Simulation summary

Within DFT-PBE, manganese in Fm-3m (remark: doubtful) is found to have a N(E) within ~0.2 eV of E_F of 1.514 states/eV per atom and a Fermi velocity averaged over the Fermi surface of 3.940 10⁵ m/s.
the cadmium pyrovanadate (110) surface in C2/m (thickness t = 11.1 Å) was studied in DFT-r2SCAN, where its calculated band gap equals 3.01 eV.
Within PET-MAD-S 1.6 (machine-learned potential), Hf3TaC4 in P-43m is found to have a compression modulus of 171 GPa.
ZrNBr in Pmmn was studied in GLLB-SC (remark: doubtful), where its m_h* (harmonic average over directions) equals 0.804 m0.
the cubic cesium hexafluoroaluminate (110) surface (thickness t = 13.0 Å) was studied in r2SCAN+rVV10, where its ionization potential (IP) equals 6.85 eV.
Within PET-OMat-S (machine-learned potential), Sn3SiGe4 in P-43m is found to have an E_mix (ref. SiGe and SnGe, both F-43m) of 31.17 meV per atom.
Within DFT-r2SCAN, the hexagonal close-packed rhenium (10-10) surface (thickness t = 11.9 Å) (remark: doubtful: it includes the strain energy of another functional's geometry) is found to have a surface energy σ of 3.05 J m-2.
Within DFT-PBE, the Zr2CoP (010) surface in P2_1/m (thickness t = 7.3 Å) is found to have an avg. NN distance r_NN of 2.415 Å, a film thickness measured between the outermost atomic centers of 5.604 Å and a minimum atomic pair distance r_min of 2.286 Å.
the Y2ScInN4 (010) surface in C2/m (thickness t = 8.4 Å) was studied in DFT-PBEsol, where its surface energy σ equals 2.30 J m-2.
Al12Sb3PAs8 in Cm was studied in DFT (LDA) (remark: doubtful), where its electron effective mass m* equals 0.11 m0.
Within MACE-MPA-0 (machine-learned potential), Pb3O4 in P42/mbc is found to have a V/N of 19.7 A^3/atom. When it is measured, the volume is 18.20 Å³/atom (293 K, diffraction).
Cs3P2Cl9 in P-3m1 was studied in DFT-r2SCAN, where its lattice parameter along the a axis equals 7.407 Å and its lattice parameter c equals 8.880 Å.